[HSE] WCoNiCu (space group Pmmm, #47): lowest optical phonon at the zone centre (negative if imaginary) = 81.48 cm⁻¹
[B3PW91] zinc cyanamide (space group R-3m, #166): volume = 10.9 Å³/atom [measured: ZnCN2 (I-42d): volume 13.16 Å³/atom (293 K, diffraction)]
[PET-OMAD-S (machine-learned potential)] VN (space group I41md): bulk modulus = 312 GPa [measured: VN (Fm-3m): bulk modulus 268 GPa (single crystal, film, Voigt-Reuss-Hill average of measured single-crystal elastic constants)]
[PET-OMat-S (machine-learned potential)] Ca2TaPt4Si3 (space group P-4m2, #115): formation energy = -0.85 eV/atom
[evGW@r2SCAN] gold trichloride (space group P2_1/c, #14), +1.5% shear strain between [001] and [010]: calculated band gap = 3.92 eV
[rev-vdW-DF2] Mo2Pt2Se5Te3 (space group Pm): volume = 22.7 Å³/atom
[PBEsol+DMFT] LaFe2Ga (space group P63/mmc), on the lattice of LaFe2Si: largest lasting moment of a d shell in the paramagnet = 1.362 μB, largest instantaneous moment of a d shell = 2.139 μB, mass enhancement of the quasiparticles = 3.147
[r²SCAN] AuCuIn2Bi4 (space group P3m1, #156), +1% biaxial strain in the (0001) plane: volume = 27.7 Å³/atom
[GW (G₀W₀@PBE)] rutile magnesium fluoride (space group P4_2/mnm, #136), -3% biaxial strain in the (001) plane, other dimensions held: calculated smallest direct gap = 11.96 eV [measured: unstrained MgF2 (P42/mnm): band gap 12.2 eV]
[PET-OMat-S (machine-learned potential)] BeCo2Si (space group P4/mmm, #123): formation energy = -0.52 eV/atom
[LDA] Tl2SeCl4Br2 (space group I4/mmm, #139), -3% biaxial strain in the (001) plane: electron effective mass = 0.55 m_e
[LDA] SbSe2 (space group P6_3/mmc, #194): density of states within about 0.2 eV of the Fermi level = 0.571 states/eV per atom
[r2SCAN+SOC] MoCr3Al2C2 (space group P3m1, #156), -0.5% biaxial strain in the (10-10) plane: density of states within about 0.2 eV of the Fermi level = 0.662 states/eV per atom
[rev-vdW-DF2] PAt3 (space group R-3): lowest optical phonon at the zone centre (negative if imaginary) = 33.34 cm⁻¹
[BEEF-vdW] C10H22 (space group P-1), at 2 GPa (remark: doubtful): hole mass (harmonic mean over directions) = 1.354 m_e
[QSGW] dilead molybdate (space group I4mm, #107): calculated band gap = 4.54 eV [measured: Pb2MoO5 (C2/m): band gap 4.25 eV (single crystal, optical absorption edge)]
[MACE-MPA-0 (machine-learned potential)] TiMoN2 (space group P-3m1): bulk modulus = 360 GPa
[GGA-PBEsol] RbKMoCl4Br2 (space group C2, #5), +2.4% uniaxial strain along [001]: volume = 28.1 Å³/atom
[HISS+SOC] ZrPdGe (space group P6_3mc, #186): volume = 17.5 Å³/atom
[AM05] Hf3C2Sb (space group P6_3/mmc, #194), +1.5% biaxial strain in the (0001) plane, other dimensions held: density of states within about 0.4 eV of the Fermi level = 0.352 states/eV per atom
[HSE] Cd3Zn5Se4Te4 (space group R3m, #160), -2.25% uniaxial strain along [0001]: calculated band gap = 1.04 eV
[vdW-DF] calcium orthovanadate (space group C2/m, #12), -0.75% uniaxial strain along [010]: calculated band gap = 3.48 eV [measured: unstrained Ca3V2O8 (R3c): optical gap 3.5 eV (fundamental absorption boundary, optical absorption)]
[PET-OMat-S (machine-learned potential)] Hg2Cd3Se3Te2 (space group R3m, #160): formation energy = -0.39 eV/atom
[MACE-MPA-0 (machine-learned potential)] K3MoTe4 (space group I-43m) (remark: without LO-TO splitting): highest zone-center phonon = 233 cm-1